Simulation summary

When ordered SrHf₀.₅Zr₀.₅O₃ [P4/mmm] is calculated with revPBE, the computed smallest direct gap is 3.819 eV.

When ZrGeO₄ [Pmn2₁] is calculated with GW (G₀W₀@PBE), the computed smallest direct gap is 3.367 eV.

When rutile TiO₂ [P4₂/mnm] (uniaxial strain ε = +2% along [100]) is calculated with HSEsol, the computed smallest direct gap is 3.326 eV. In experiments on unstrained TiO2 (rutile, P42/mnm), the smallest direct gap is 3.2 eV.

When ordered In₀.₂Al₀.₈P [R3m] (uniaxial strain ε = +0.5% along [0001]) is calculated with DFT (PBEsol), the computed smallest direct gap is 1.981 eV.

We ran DFT (LDA) on the barium tin oxide BaSnO₂ [Cmc2₁] and found that its computed smallest direct gap is 1.374 eV.

We ran B3LYP on KScZr2O6 [Amm2] and found that its computed smallest direct gap is 5.709 eV.

We ran hybrid DFT (HSE06) on BaZnOS [Cmcm] and found that its computed smallest direct gap is 3.693 eV.

When GeSi₂O₆ [C2] is calculated with RPBE, the computed smallest direct gap is 5.155 eV.

When cubic perovskite CaHfO₃ [Pm3̄m] is calculated with DFT (PBEsol), the computed smallest direct gap is 3.901 eV.

When the lanthanum bismuth aluminum oxide LaBiAl₂O₆ [R32] (under biaxial strain of -0.75% in the (0001) plane) is calculated with revPBE+D3(BJ), the computed smallest direct gap is 2.560 eV.

We ran DFT (PBE) on beta-AgI [P63mc] and found that its computed smallest direct gap is 1.367 eV. In the lab, it shows a band gap of 2.8 eV.

When monoclinic HfO₂ [P2₁/c] (uniaxial strain ε = +3% along [010]) is calculated with DFT (LDA), the computed smallest direct gap is 3.968 eV. In experiments on unstrained HfO2 (monoclinic, P21/c), the smallest direct gap is 5.61 eV (powder, 300 K, diffuse reflectance).

We ran revTPSS on the yttrium tantalum oxide YTaO₄ [P4̄m2] (at a pressure of 6 GPa) and found that its computed smallest direct gap is 2.851 eV. In the lab, YTaO4 (C2/c) at ambient pressure shows an optical gap of 5.0 eV (single crystal, absorption edge from Tauc plots of polarized transmittance).

We ran DFT (LDA) on GaN [P63/mmc] and found that its computed smallest direct gap is 1.669 eV. Experimentally, GaN (hexagonal, P63mc) has a band gap of 3.4 eV.

When 8H-ZnS [P63mc] (+1.5% uniaxial strain along [0001], other dimensions held) is calculated with HSE06@PBE, the computed smallest direct gap is 3.068 eV. In the lab, unstrained ZnS (8H, P63mc) shows a band gap of 3.83 eV.

When ordered Hf₀.₅Zr₀.₅O₂ [P4̄m2] is calculated with WC, the computed smallest direct gap is 4.271 eV.

We ran hybrid DFT (HSE06) on rutile-type CoF₂ (under biaxial strain of -3.6% in the (001) plane) and found that its computed smallest direct gap is 4.965 eV and its largest spin moment on one atom is 2.768 μB. As measured, unstrained CoF2 (rutile, P42/mnm) has an ordered moment of 2.57 μB (powder, for Co, neutron diffraction).

We ran revPBE on the calcium tantalum oxide CaTa₂O₆ [P4₂/mnm] (under biaxial strain of +2.4% in the (100) plane) and found that its computed smallest direct gap is 2.496 eV.

We ran DFT (LDA) on ordered CuIn₀.₅Al₀.₅O₂ [C2/m] and found that its computed smallest direct gap is 1.217 eV.

When B₂NAs [Cmm2] is calculated with HSE06@PBE, the computed smallest direct gap is 1.121 eV.

We ran PBE+D3(BJ) on NaP₂SbSe₆ [C2] and found that its computed smallest direct gap is 1.162 eV.

We ran PBE0@PBE on 4H-ZnSe [P63mc] (+2.4% biaxial strain in the (0001) plane) and found that its computed smallest direct gap is 2.902 eV. Experiment gives unstrained ZnSe (F-43m) a band gap of 2.7 eV (bulk).

When HfZr3O8 [P-4m2] (+0.8% biaxial strain in the (001) plane) is calculated with GW (G₀W₀@PBE), the computed smallest direct gap is 5.622 eV.

We ran hybrid DFT (HSE06) on PbSiO4 [Cmmm] (on the lattice of HfSiO4) and found that its computed smallest direct gap is 2.080 eV.